Simulation summary

compound	symmetry	system	method	calculated minimum direct band gap [eV]	observed
LiAlSe₂ (lithium aluminum diselenide)	P3̄m1, No. 164	lattice parameters set to LiAlS₂ values	DFT-PBEsol	2.713	unstrained LiAlSe2 (Pna21): band gap = 3.6 eV (powder, optical band gap)
B₂AsN	P4̄m2, No. 115	-	hybrid DFT (HSE06)	0.653	-
SnI2	C2/m	-	optB88-vdW	1.802	SnI2 (layered 2H-PbI2 type (1T) monolayer, P-3m1): band gap = 2.94 eV (monolayer, film, scanning tunnelling spectroscopy)
Zr₂SnS₂Se₄	P3m1, No. 156	+1.2% [112̄0] uniaxial strain	r²SCAN+rVV10	1.122	-